DFT results

* iridium(III) selenide (Ir₂Se₃) in #60, Co_Ir defect, with 12.5% cobalt: r2SCAN lattice constant a 8.927 Å, b 6.319 Å, unit-cell edge length c 6.457 Å, average of the 6 shortest interatomic distances from the doping site 2.444 Å, change in average atomic volume -1.389 %
* Cd₃S₂Se in #156, I_Se defect (site 2 of 2), 1 out of 6: PBEsol lattice constant a 4.216 Å, unit-cell edge length c 20.70 Å, average of the 4 shortest interatomic distances from the doping site 2.987 Å, change in average atomic volume 2.430 %
* Na₃BiO₄ in #65, N_O defect (6-fold site), 12.5% N-doped, at a (001) biaxial strain of -0.8% (ordered structure's axes): PBEsol lattice constant a 6.659 Å, b 9.331 Å, unit-cell edge length c 3.336 Å, average of the 6 shortest interatomic distances from the doping site 2.377 Å, change in average atomic volume 0.462 %
* CoNiSi₄ in #166: PBEsol lattice constant a 3.779 Å, unit-cell edge length c 18.53 Å, D_calc 4.999 g/cm3, average nearest-neighbor distance 2.296 Å, minimum atomic pair distance r_min 2.282 Å
* ordered Cd₀.₅Zn₀.₅Te in #160, Al_Cd defect, with 25% aluminum: r2SCAN lattice constant a 4.453 Å, unit-cell edge length c 22.17 Å, average of the 4 shortest interatomic distances from the doping site 2.712 Å, change in average atomic volume -0.326 %
* Ba₂LaSbO₆ in #148: PBEsol lattice constant a 6.115 Å, unit-cell edge length c 14.73 Å
* ordered Ga₀.₄Al₀.₆As₀.₆Sb₀.₄ in #8: PBEsol lattice constant a 7.192 Å, b 4.152 Å, unit-cell edge length c 17.14 Å
* Cu3Pt in Pm-3m, Pd substituting for Cu, 1 in 24: PBEsol lattice constant a 3.679 Å, average of the 12 shortest interatomic distances from the doping site 2.633 Å, change in average atomic volume 0.854 %
* TeSe in #5, Br_Te defect (site 2 of 2), with 16.7% bromine: PBEsol lattice constant a 13.11 Å, b 4.247 Å, unit-cell edge length c 7.207 Å, average of the 2 shortest interatomic distances from the doping site 3.032 Å, change in average atomic volume 0.742 %
* MgCuP in Pnma: r2SCAN lattice constant a 6.484 Å, b 3.818 Å, unit-cell edge length c 7.091 Å [measured: a = 6.532, b = 3.835, c = 7.17 Å (X-ray diffraction, on the paper's own axes)]
* IrGa₃ in #136: PBEsol lattice constant a 6.497 Å, unit-cell edge length c 6.592 Å, D_calc 9.582 g/cm3, average nearest-neighbor distance 2.446 Å, minimum atomic pair distance r_min 2.445 Å [measured: a = 6.465, c = 6.568 Å (powder XRD)]
* PtPdSi₂ in #11: PBE lattice constant a 5.619 Å, b 3.574 Å, unit-cell edge length c 6.064 Å, D_calc 9.754 g/cm3, average nearest-neighbor distance 2.447 Å, β (conventional cell) 90.16 deg